Calculated properties

- CrSb (space group P63/mmc), at 7.5 GPa: DFT-PBEsol net spin moment 1.20 μB per atom
- beta-Nb<sub>2</sub>N (space group P-31m): r2SCAN+rVV10 (remark: doubtful: it includes the strain energy of another functional's geometry) formation energy from the elements -1.14 eV per atom [measured: formation enthalpy -255.6 kJ/mol, or -0.8832 eV/atom (298.15 K, combustion bomb calorimetry)]
- GaAlN2 (space group P3m1), -1.5% biaxial strain in the (0001) plane: vdW-DF2 electron effective mass m* 0.26 mₑ
- MnCo (space group P-6m2), uniaxial strain ε = +1.5% along [0001]: DFT (LDA) V/N 9.8 Å³/atom
- TaTiC<sub>2</sub> (space group P-6m2), under 3 GPa pressure: DFT-PBE DOS at E<sub>F</sub> 0.450 states/eV per atom, Fermi-surface average of v<sub>F</sub> 5.168 10⁵ m/s
- ZrN (space group P6<sub>3</sub>/mmc), (10-10) biaxial strain, ε = +2.25%: DFT-PBE lattice parameter c 5.619 Å, calculated density 6.971 g/cc, avg. NN distance r<sub>NN</sub> 2.292 Å, shortest N nearest-neighbour distance 2.292 Å, maximum distance from N to its first-shell neighbors 2.343 Å, out-of-plane strain ε<sub>⊥</sub> for the (10-10) orientation -1.213 % [measured: unstrained ZrN (Fm-3m): density 7.32 g/cm³ (theoretical density)]
- L10 FePd (space group P4/mmm): DFT-PBE net spin moment 1.64 μB per atom [measured: Fe0.5Pd0.5 (alloy, Fm-3m): saturation moment per atom 1.604 μB]
- Cd<sub>3</sub>SeTe<sub>2</sub> (space group P3m1): DFT-PBEsol formation energy from the elements -0.43 eV per atom
- LaFeAl<sub>2</sub>O<sub>6</sub> (space group Fm-3m): DFT-r2SCAN (remark: not the ground state) formation energy from the elements -2.73 eV per atom
- CrMn2PO7 (space group Cm): PBE+U formation energy from the elements -2.29 eV per atom
- Zn<sub>2</sub>GeP<sub>2</sub>Br<sub>2</sub> (space group C2): PET-OMat-S+D3(BJ) (machine-learned potential) formation energy from the elements -0.28 eV per atom
- zinc-blende CuCl: DFT-PBEsol (remark: without LO-TO splitting) ω<sub>max</sub>(Γ) 170 cm⁻¹ [measured: highest zone-centre phonon 173 cm⁻¹ (single crystal, 80 K, Raman)]
- AlVC2 (space group P3m1): SCAN mean density of states in a window of roughly ±0.4 eV centred on E<sub>F</sub> 0.293 states/eV per atom, spin polarization ratio near the Fermi energy 32.82 %, maximum local spin moment 0.622 μ_B
- PtAu (space group P-6m2), +2.25% biaxial strain in (0001), no Poisson relaxation: DFT-r2SCAN (remark: doubtful) mean density of states in a window of roughly ±0.2 eV centred on E<sub>F</sub> 0.507 states/eV per atom
- LaIn2BO6 (space group R32), on the lattice of LaGa2BO6: DFT-PBE avg. NN distance r<sub>NN</sub> 1.794 Å, In-site bond length averaged over the 3 nearest neighbours 2.033 Å
- MgZn3S4 (space group P3m1): DFT-PBE V/N 21.3 Å³/atom
- half-Heusler TaFeSb (space group F-43m), uniaxial strain ε = -3% along [110]: CHGNet 0.3.0 (machine-learned potential) energy difference ΔE with respect to the unstrained lattice 0.678 meV/atom, uniaxial stress (tension positive) -0.203 GPa
- LiCrS<sub>2</sub> (space group P-3m1): vdW-DF-cx (remark: not the ground state) maximum local spin moment 2.999 μ_B [measured: ordered moment 2.26 μB (for Cr, powder neutron diffraction)]
- half-Heusler ErNiSb (space group F-43m), -1.5% biaxial strain in the (001) plane: DFT-r2SCAN Fermi-surface average of v<sub>F</sub> 0.179 10⁵ m/s, spin polarization ratio near the Fermi energy -99.07 %, maximum local spin moment 2.890 μ_B
- Ge (space group Cmcm): DFT (LDA) lowest q = 0 optical phonon frequency ν<sub>opt</sub> (minus sign if imaginary) 31.60 cm⁻¹
- FeHfO3 (space group R-3): DFT-PBE incompressibility 159 GPa
- Rh5PtB6 (space group R32), +0.5% biaxial strain in the (0001) plane: MACE-MPA-0 (machine-learned potential) V/N 10.3 Å³/atom
- PtNi3Si4 (space group Pm), +1.12% shear strain between [100] and [010]: SevenNet-l3i5 (machine-learned potential) energy difference ΔE with respect to the unstrained lattice 0.384 meV/atom, shearing stress (τ) 0.847 GPa
- BiMn<sub>2</sub>VO<sub>7</sub> (space group Cm), (001) biaxial strain, ε = +1%: LAK net spin moment 0.73 μB per atom